DFT results

PET-OMat-S+D3(BJ) (machine-learned potential) gives In4SeS3 (#156) a volume of 27.1 Å³/atom.

DFT-PBEsol gives Hg2Cd2Se3Te (#6) an energy of formation of -0.35 eV/atom.

PET-OMat-S (machine-learned potential) predicts that Ta3CN2 (Amm2) has a volume of 11.7 Å³/atom.

DFT-PBEsol predicts that Co2LaSi (#166) has a density of states within about 0.2 eV of the Fermi level of 0.879 states/eV per atom and a mean Fermi velocity of 2.345 10⁵ m/s.

r²SCAN+rVV10 predicts that GeSb2S2Te2 (#160) (+3% biaxial strain in the (0001) plane) has a hole mass (harmonic mean over directions) of 0.736 m_e, an energy relative to the unstrained cell of 13.55 meV/atom and a mean in-plane stress, positive in tension of 2.613 GPa.

DFT-PBEsol gives Al2AgCo (#123) (spins ferromagnetic) a volume of 13.6 Å³/atom.

DFT-PBEsol predicts that Ga2CuInO4 (#187) has a volume of 11.9 Å³/atom.

PET-OMAD-S (machine-learned potential) predicts that In4BP5 (#8) (-1% biaxial strain in the (001) plane) has a volume of 21.7 Å³/atom.

DFT-r2SCAN gives Zn3SeTe2 (#156) a lattice constant a of 4.214 Å, a lattice constant c of 20.76 Å, a density of 5.518 g/cm³, a mean distance to the nearest neighbour of 2.556 Å, a shortest distance from Te to its first shell of neighbours of 2.612 Å and a longest distance from Te to its first shell of neighbours of 2.652 Å.

PET-OMat-S (machine-learned potential) gives Au5Cu3Sn8 (P-3m1) a bulk modulus of 72 GPa.

PBE+D3(BJ) predicts that BiSb3Te6 (R3m) (-2.4% uniaxial strain along [1-100]) has a lattice constant a of 4.233 Å, a lattice constant c of 60.40 Å, a density of 7.014 g/cm³, a mean distance to the nearest neighbour of 3.032 Å, a shortest distance from Bi to its first shell of neighbours of 3.044 Å and a longest distance from Bi to its first shell of neighbours of 3.228 Å.

HSE06+D3(BJ) gives SnPbC2 (#115) a calculated smallest direct gap of 0.507 eV.

DFT-HSE06 gives Sc2YN3 (#123) (+1.5% biaxial strain in the (100) plane) a calculated band gap of 0.82 eV.

DFT-PBE predicts that YInO3 (R32) has a mean electron mass of 0.33 m_e.

LAK predicts that a sheet of Hf4ZrS10 has an ionization energy of 6.74 eV.

MACE-MPA-0 (machine-learned potential) gives 2H-SiGe (-2.4% uniaxial strain along [0001]) (remark: without LO-TO splitting) a top optical phonon of 328 cm-1. Experimentally, Si0.5Ge0.5 (diamond-type random alloy, Fd-3m) has a highest zone-centre phonon of 490 cm⁻¹ (film, 300 K, Raman scattering).